Calculated properties

hexagonal CdTe by LDA -> theoretical band gap 0.7 eV; vs experiment: CdTe (P63mc): band gap = 1.47 eV (film, UV-Vis absorption)
Al$_2$Rh in Fm$\bar{3}$m, No. 225 by PET-OMat-S (machine-learned potential) -> formation energy -0.7 eV per atom
N$_2$OSi$_2$ in Cmc2$_1$, No. 36, (001) plane strained biaxially by -2.4% by PBEsol+D3(BJ) -> volume 11 Å³ per atom; vs experiment: unstrained N2OSi2 (Cmc21): volume = 11.82 Å³/atom (diffraction)
BiInS$_3$, freestanding sheet by MACE-MPA-0 (machine-learned potential) (remark: without LO-TO splitting) -> highest zone-center phonon 330 cm⁻¹
GaInO$_3$ in Cm, No. 8, (001) plane strained biaxially by +3.6% by GLLB-SC -> hole mass (harmonic mean over directions) 1.018 m_e
CSi$_4$Sn in P3m1, No. 156, (0001) plane strained biaxially by +0.8% by r²SCAN -> volume 19 Å³ per atom
B2 AuCs by r²SCAN -> shear modulus (Hill average) 8.03 GPa, Young's modulus (Hill average) 20.23 GPa, elastic constant C11 22.33 GPa, elastic constant C12 9.87 GPa, elastic constant C44 9.51 GPa
tetragonal perovskite O$_3$PbTi, +0.8% strain applied along the [001] axis by PBE -> lowest optical phonon at the zone centre (negative if imaginary) 94.31 cm⁻¹, mean electronic relative permittivity 6.109, long-wavelength refractive index (mean over directions) 2.471, birefringence (extraordinary less ordinary index) -0.061; vs experiment: unstrained O3PbTi (P4mm): electronic permittivity = 7 (300 K); unstrained O3PbTi (tetragonal, P4mm): refractive index = 2.75 (at 589 nm)
O$_6$SnTa$_3$ in P6$_3$/mcm, No. 193 by PBEsol -> volume 14 Å³ per atom
Ti4CN3 in Cmmm by MACE-MPA-0 (machine-learned potential) -> volume 10 Å³ per atom
Sr2ZrHfO6 in Amm2 by HSE06@PBE -> theoretical band gap 5.4 eV
InN$_3$Sc$_2$ in I4/mmm, No. 139 by SevenNet-0 (machine-learned potential) (remark: without LO-TO splitting) -> highest zone-center phonon 512 cm⁻¹
rock-salt TiN in Fm-3m, -2% uniaxial strain along [001] by PW91 -> volume 9 Å³ per atom; vs experiment: unstrained TiN (Fm-3m): volume = 9.49 Å³/atom (diffraction)
Bi$_2$O$_3$ in Fd$\bar{3}$m, No. 227 by LDA -> volume 17 Å³ per atom; vs experiment: Bi2O3 (P-421c): volume = 16.88 Å³/atom (diffraction)
strontiofluorite (F$_2$Sr), (110) plane strained biaxially by +0.8% by PBE+D3(BJ) -> electron effective mass 0.51 electron masses
AlGaSe$_3$ in Cm, No. 8 by AM05 -> electron effective mass 0.18 electron masses
CuO$_3$PbSr in Imm2, No. 44 by r²SCAN -> density of states within about 0.2 eV of the Fermi level 0.121 states/eV per atom
ordered AlP$_{0.75}$As$_{0.25}$ in Amm2, No. 38, -1.2% strain applied along the [010] axis by PBEsol -> electron effective mass 0.30 electron masses
BrClCsLi in R3m, No. 160, under an applied pressure of 0.5 GPa by r²SCAN -> theoretical smallest direct gap 4.825 eV
Na$_2$O$_2$Zn in P2$_1$/c, No. 14 by PBE -> theoretical smallest direct gap 1.454 eV
AlCsSe$_2$ in Fd$\bar{3}$m, No. 227 by PBEsol -> volume 38 Å³ per atom
ordered TiSi$_{0.75}$Ge$_{0.25}$ in P2/m, No. 10 by PBEsol (remark: doubtful: it includes the strain energy of another functional's geometry) -> formation energy -0.6 eV per atom
Cd3Be3S5Se in P3m1, +2% uniaxial strain along [0001] by GLLB-SC -> hole mass (harmonic mean over directions) 0.656 m_e
FeSe in Cmme, No. 67, biaxially strained by +2.4% in the (001) plane, cell otherwise fixed by LAK -> magnetic moment 0.0 μB per atom
N$_8$Si$_3$Ti$_3$ in P$\bar{6}$, No. 174 by PET-OMAD-S+D3(BJ) (machine-learned potential) (remark: without LO-TO splitting) -> highest zone-center phonon 966 cm⁻¹
Mo$_5$N$_6$W in C2/m, No. 12 by PBEsol -> volume 10 Å³ per atom
Al$_4$Co in I4/m, No. 87, +0.8% strain applied along the [001] axis by PBEsol -> lattice constant a 6.055 Å, lattice constant c 3.801 Å, density 3.977 g/cm³, mean distance to the nearest neighbour 2.645 Å, shortest distance from Al to its first shell of neighbours 2.635 Å, longest distance from Al to its first shell of neighbours 2.792 Å
HfZr2Nb2N5 in R3m by r²SCAN (remark: doubtful: the k-mesh, or the interpolation on it, may be too coarse) -> shortest distance from N to its first shell of neighbours 2.217 Å, longest distance from N to its first shell of neighbours 2.310 Å
PbSe, freestanding sheet, ΔL/L$_0$ = +1% along the in-plane direction orthogonal to a shortest lattice vector, other dimensions clamped by rVV10 -> theoretical smallest direct gap 1.221 eV
ordered Si$_{0.5}$Ge$_{0.5}$O$_2$ in I4$_1$md, No. 109, +2% [001] uniaxial strain, lateral dimensions fixed by PBEsol -> lowest optical phonon at the zone centre (negative if imaginary) 193.3 cm⁻¹
W4S7Se in P3m1, -2% uniaxial strain along [11-20] by r²SCAN (remark: doubtful) -> electron effective mass 0.56 electron masses
delafossite CuO$_2$Rh in R$\bar{3}$m, No. 166 by PBEsol (remark: without LO-TO splitting) -> highest zone-center phonon 688 cm⁻¹